DFT results

We ran HSE06@PBE on hexagonal GaP (uniaxially strained by +1% along [11-20], zero transverse strain) and found that its theoretical band gap is 2.0 eV. As measured, GaP (P63mc) has a band gap of 2.19 eV (nanostructure, film, 10 K, photoluminescence excitation). When Cd3S2Te (P3m1, trigonal) is calculated with HSE06 hybrid DFT, the theoretical band gap is 0.6 eV. When Zn8SnSiGe2 (I4/mmm) is calculated with DFT-LDA, the theoretical band gap is 0.0 eV. When InScYN3 (Imm2, orthorhombic) is calculated with r²SCAN+rVV10, the theoretical band gap is 1.6 eV. We ran WC on CuAu-ordered GaAlN2 (P-4m2) and found that its theoretical band gap is 2.9 eV. When ordered AlSe0.25S0.75 (Pm, monoclinic) is calculated with GW (G₀W₀@PBE), the theoretical band gap is 2.8 eV. We ran DFT-LDA on ZrTi2Sr3O9 (P4/mmm, tetragonal) and found that its theoretical band gap is 1.8 eV. When VHf2C3 (P2/m, monoclinic) is calculated with rSCAN, the theoretical band gap is 0.0 eV. We ran DFT (PBEsol) on BiHgCs2Cl6 (P4/mmm, tetragonal) and found that its theoretical band gap is 0.0 eV. We ran DFT (PBE) on TiSi (R-3m) (on the lattice of TiAl) and found that its theoretical band gap is 0.0 eV. In the lab, unstrained TiSi (Pnma) shows a band gap of 0 eV (metallic, no gap). We ran GFN1-xTB (tight binding) on ordered WS1.25Se0.75 (Cm, monoclinic) (ordered, space group Cm, 55% unlike pairs) and found that its theoretical band gap is 1.6 eV. When wurtzite MgO (pressure: 1.5 GPa) is calculated with GW (G₀W₀@PBE), the theoretical band gap is 5.7 eV. When MgO (Fm-3m) at ambient pressure is measured, the band gap is 7.8 eV. We ran HSE06@PBE on Zn3S2Se (P3m1, trigonal) and found that its theoretical band gap is 2.6 eV. We ran HSE06 hybrid DFT on half-Heusler PtHfGe (F-43m, cubic) and found that its theoretical band gap is 1.5 eV. When ZnCaO2 (P3m1, trigonal) is calculated with B3LYP+D4, the theoretical band gap is 3.6 eV. When PbMg5S3Se3 (Cm) (at 8 GPa) is calculated with MS2, the theoretical band gap is 1.8 eV. When LuAlO3 (Imma) is calculated with PBE0@PBE, the theoretical band gap is 7.1 eV. When SnGeSiN4 (Pm) (+0.5% uniaxial strain along [100]) is calculated with HSE06@PBE, the theoretical band gap is 3.0 eV. We ran r2SCAN meta-GGA on beta-MgCl2 and found that its theoretical band gap is 6.4 eV. In experiments on MgCl2 (R-3m), the band gap is 9.2 eV. When ordered Ge0.5Si0.5O2 (P2/m, monoclinic) is calculated with DFT (PBEsol), the theoretical band gap is 3.1 eV. When cinnabar CdTe is calculated with DFT-LDA (remark: doubtful: the gap is so narrow that the bands may be crossed or inverted), the theoretical band gap is 0.1 eV. When CdTe (phase not stated) is measured, the band gap is 1.5 eV (unstressed). We ran HSEsol on Ge5SSeTe3 (Cm, monoclinic) (+2% [010] uniaxial strain) and found that its theoretical band gap is 0.8 eV. When AlGaIn2N4 (P3m1, trigonal) ((0001)-plane biaxial strain: +1%, cell clamped out of plane) is calculated with HSE06@PBE, the theoretical band gap is 1.5 eV. We ran B3PW91 on ordered HgS0.5Se0.5 (P3m1, trigonal) (-2.4% (0001) biaxial strain) and found that its theoretical band gap is 0.4 eV. We ran AM05 on Au3PS3 (R3c) (on the lattice of Ag3PS3) and found that its theoretical band gap is 1.5 eV. We ran HSE06 hybrid DFT on GaSc5N6 (P4/mmm, tetragonal) (+2% (001) biaxial strain) and found that its theoretical band gap is 1.1 eV. When AlGa2PAs2 (I-4m2, tetragonal) is calculated with HSE06@PBE, the theoretical band gap is 2.1 eV. We ran DFT-LDA on IrAl2 (P4/mmm) (+1.5% uniaxial strain along [110]) and found that its theoretical band gap is 0.0 eV. We ran LAK on AuIrNdSi3 (P-6m2, hexagonal) and found that its theoretical band gap is 0.0 eV. When TiO2 (P3221) (-0.8% biaxial strain in the (0001) plane) is calculated with rev-vdW-DF2, the theoretical band gap is 3.4 eV. Experiment gives unstrained TiO2 (phase not stated) a band gap of 3.04 eV. We ran DFT (PBEsol) on Cd2Sc (Fd-3m, cubic) and found that its theoretical band gap is 0.0 eV. We ran r²SCANh on PbSnSi6 (P-42m, tetragonal) and found that its theoretical band gap is 0.3 eV.